{"compound": "Al5Co4Ti3", "space_group": "Pm", "system": "Hf_Ti (site 3 of 3), site fraction 1/6", "method": "r2SCAN", "average DOS within approximately ±0.4 eV of the Fermi level [states/eV per atom]": 0.692}
{"compound": "NbTaC2", "space_group": "C2/m", "method": "r2SCAN", "average DOS within approximately ±0.4 eV of the Fermi level [states/eV per atom]": 0.313}
{"compound": "γ-nickel", "method": "PBEsol", "average DOS within approximately ±0.4 eV of the Fermi level [states/eV per atom]": 1.522, "spin polarization ratio near the Fermi energy [%]": -66.34, "largest single-site spin moment (m_max) [Bohr magnetons]": 0.636, "Drude plasma energy ħω_p averaged over directions [eV]": 7.205, "product of resistivity and electron mean free path, averaged over directions [10⁻¹⁶ Ω m²]": 3.906, "measured": "ordered moment = 0.6 μB (fcc, for Ni, 0 K, neutron diffraction), plasma energy = 4.88 eV (Drude fit by eye to infrared optical constants); Ni (Fm-3m): product of resistivity and mean free path = 18.3 10⁻¹⁶ Ω m² (film, 295 K, by Fuchs' model, Fuchs-Sondheimer fit of resistivity against thickness)"}
{"compound": "Si2CGe", "space_group": "R3m", "system": "Sb_Si (3-fold site), doped with 12.5% antimony", "method": "LDA", "average DOS within approximately ±0.4 eV of the Fermi level [states/eV per atom]": 0.188}
{"compound": "Cd6S5Se", "space_group": "P-3m1", "system": "P substituting for S (site 2 of 3), 1 in 15", "method": "PBE+D3", "remark": "doubtful", "average DOS within approximately ±0.4 eV of the Fermi level [states/eV per atom]": 0.182}
{"compound": "fcc palladium", "system": "Au_Pd, site fraction 1/27", "method": "PBEsol", "remark": "doubtful", "average DOS within approximately ±0.4 eV of the Fermi level [states/eV per atom]": 1.598}
{"compound": "ZrHfN2", "space_group": "P-6m2", "system": "Zr_Hf^{×}, (0001)-oriented, in-plane biaxial strain of -1.2%, supercell size 36 atoms", "method": "PBEsol", "average DOS within approximately ±0.4 eV of the Fermi level [states/eV per atom]": 0.257}
{"compound": "1T-titanium(IV) sulfide", "system": "with +1.5% equibiaxial strain applied parallel to (0001)", "method": "LDA (VWN)", "average DOS within approximately ±0.4 eV of the Fermi level [states/eV per atom]": 0.233}
{"compound": "shandite In2Co3S2", "system": "N_i^{×}, supercell of 28 atoms", "method": "r2SCAN", "average DOS within approximately ±0.4 eV of the Fermi level [states/eV per atom]": 0.448}
{"compound": "AlMoB MAB phase", "system": "Ga_Al, doped with 25% gallium", "method": "PBEsol", "average DOS within approximately ±0.4 eV of the Fermi level [states/eV per atom]": 0.229}
{"compound": "Pt2GeSi", "space_group": "P21/m", "method": "PBEsol", "average DOS within approximately ±0.4 eV of the Fermi level [states/eV per atom]": 0.263}
{"compound": "Si5C", "space_group": "I-4m2", "system": "V_Si^{×} (site 1 of 3), supercell of 30 atoms", "method": "GFN1-xTB (tight binding)", "average DOS within approximately ±0.4 eV of the Fermi level [states/eV per atom]": 0.090}
{"compound": "Sn2S3Te", "space_group": "P3m1", "method": "PBEsol", "average DOS within approximately ±0.4 eV of the Fermi level [states/eV per atom]": 0.251}
{"compound": "Ti2WNbO8", "space_group": "Pm", "method": "PBEsol", "average DOS within approximately ±0.4 eV of the Fermi level [states/eV per atom]": 0.430}
{"compound": "Ti3IrSi4", "space_group": "Pm", "method": "r2SCAN", "average DOS within approximately ±0.4 eV of the Fermi level [states/eV per atom]": 0.514}
{"compound": "NbTa2N3", "space_group": "Imm2", "method": "PW91", "average DOS within approximately ±0.4 eV of the Fermi level [states/eV per atom]": 0.118}
{"compound": "TiHf2C3", "space_group": "P-3m1", "system": "Nb_Ti, site fraction 1/4", "method": "PBEsol", "average DOS within approximately ±0.4 eV of the Fermi level [states/eV per atom]": 0.182}
{"compound": "GaAl3As4", "space_group": "Pm-3m", "method": "r2SCAN", "average DOS within approximately ±0.4 eV of the Fermi level [states/eV per atom]": 0.376}
{"compound": "β-tin silicon", "space_group": "I4_1/amd", "system": "C_i^{×}, supercell of 32 atoms", "method": "PBEsol", "average DOS within approximately ±0.4 eV of the Fermi level [states/eV per atom]": 0.366}
{"compound": "In3Te4", "space_group": "R-3m", "method": "r2SCAN", "average DOS within approximately ±0.4 eV of the Fermi level [states/eV per atom]": 0.221}
{"compound": "NiMg3O4", "space_group": "Pm-3m", "method": "PBEsol", "remark": "not the ground state", "average DOS within approximately ±0.4 eV of the Fermi level [states/eV per atom]": 0.209, "spin polarization ratio near the Fermi energy [%]": -9.13, "E_mix (ref. MgO and NiO, both Fm-3m) [meV/atom]": -23.78}
{"compound": "B1 hafnium mononitride", "system": "S_N, site fraction 1/27", "method": "PBE", "average DOS within approximately ±0.4 eV of the Fermi level [states/eV per atom]": 0.302}
{"compound": "ZrTaSe4", "space_group": "C2/c", "method": "r2SCAN", "average DOS within approximately ±0.4 eV of the Fermi level [states/eV per atom]": 0.386}
{"compound": "Al8Co3", "space_group": "C2/m", "system": "V_Al^{×} (site 4 of 4), supercell of 33 atoms", "method": "LDA", "average DOS within approximately ±0.4 eV of the Fermi level [states/eV per atom]": 0.391}